Computed values

compound	space group	case	theory	remark	result	observed
monoclinic hexaindium heptasulfide (In6S7)	P2_1/m	-	r2SCAN+D4	-	volume 23.1 Å³ per atom	volume = 22.86 Å³/atom (diffraction)
baddeleyite (zirconia)	-	-	LDA	-	bulk modulus 184 GPa	bulk modulus = 187 GPa (single crystal, average of single-crystal elastic constants from Brillouin scattering)
α-iron tetraphosphide	-	-	HSE06+D3	-	volume 13.7 Å³ per atom	FeP4 (C2221): volume = 14.13 Å³/atom (diffraction)
marcasite chromium diantimonide	-	-	r²SCAN	-	lattice constant a 6.085 Å; lattice constant b 6.952 Å; lattice constant c 3.323 Å	a = 6.034, b = 6.866, c = 3.266 Å (polycrystal, X-ray diffraction, on the paper's own axes)
Ni3Sn-type LaAl3	P63/mmc	-	RPBE	-	energy of formation -0.45 eV per atom	formation enthalpy = -176 kJ/mol (powder, direct calorimetry)
orthorhombic bismuth thiophosphate (BiPS4)	Ibca	-	r²SCAN	-	volume 24.7 Å³ per atom	volume = 24.13 Å³/atom (diffraction)
rhombohedral CuSiO3·H2O	R-3	-	HSEsol	-	isotropic shear modulus 47.0 GPa; isotropic Young's modulus 122 GPa; isotropic Poisson's ratio 0.302; elastic constant C11 168 GPa; elastic constant C12 76.4 GPa; elastic constant C13 63.2 GPa	-
TbIG (terbium iron garnet)	-	-	optB88-vdW	4f moments left out	spin moment of Fe 3.51 μB	-
cubic potassium tantalate	-	-	BLYP	-	bulk modulus 178 GPa	bulk modulus = 230 GPa
rock-salt rubidium iodide	Fm-3m	-	revPBE	without LO-TO splitting	top optical phonon 53 cm⁻¹	RbI (Fm-3m): highest zone-centre phonon = 76 cm⁻¹ (film, far-infrared transmission)
rock-salt potassium chloride	Fm-3m	-	r²SCAN	-	longitudinal speed of sound 4.07 km/s; Debye temperature 234 K	longitudinal speed of sound = 3.929 km/s (rock salt, single crystal, 298 K, Hill average of single-crystal elastic constants, ultrasonic pulse), Debye temperature = 230 K (low-temperature value)
BaSm2CuO5	Pnma	-	GGA-PBE	-	volume 14.8 Å³ per atom	volume = 14.42 Å³/atom (diffraction)
TiB	Pnma	-	r²SCAN	-	volume 10.6 Å³ per atom	volume = 10.67 Å³/atom (diffraction)
pseudowollastonite-type strontium metasilicate	-	-	HSEsol	-	volume 14.6 Å³ per atom	volume = 14.92 Å³/atom (293 K, diffraction)
stannite-type CZTSe	-	-	HSE06+D3	-	calculated band gap 0.80 eV	Cu2ZnSnSe4 (I-4): band gap = 1.05 eV (single crystal, electrolyte electroreflectance)
MnP-type platinum monogermanide	-	-	PBE0	-	volume 16.3 Å³ per atom	volume = 16.14 Å³/atom (diffraction)
tetragonal MnNi	P4/mmm	-	rVV10	-	volume 11.7 Å³ per atom	volume = 11.89 Å³/atom (diffraction)
CsCl-type thallium bromide	Pm-3m	structure relaxed with r2SCAN+rVV10	evGW0	-	calculated least direct gap 3.41 eV	smallest direct gap = 3.05 eV (optical)
olivine lithium iron phosphate	-	structure relaxed with r2SCAN+D3	HSE06	on the structure from r²SCAN+D3, of the electrons alone, at long wavelengths	refractive index 1.71; birefringence 0.0173	refractive index = 1.7 (triphylite, at 589 nm, greatest principal value), size of the birefringence = 0.007 (triphylite, at 589 nm)
half-Heusler lithium zinc nitride	-	-	r2SCANh	-	calculated band gap 1.78 eV	band gap = 1.91 eV (at an unstated temperature)
alpha-potassium bifluoride	-	-	LDA	-	energy of formation -2.52 eV per atom	formation enthalpy = -927.7 kJ/mol, or -2.404 eV/atom (298.15 K)
rock-salt RbF	Fm-3m	-	r²SCAN	-	static permittivity 6.0	static permittivity = 6.5 (table mostly at 300 K)
eitelite Na2Mg(CO3)2	-	-	vdW-DF-cx	-	bulk modulus 68 GPa	bulk modulus = 71.1 GPa (single crystal, synchrotron single-crystal XRD in a diamond-anvil cell to 13.7 GPa)
tetragonal yttrium chromate(V) (YCrO4)	I4_1/amd	-	PBE+U	-	bulk modulus 123 GPa	bulk modulus = 136 GPa (zircon, powder, 300 K, high-pressure XRD)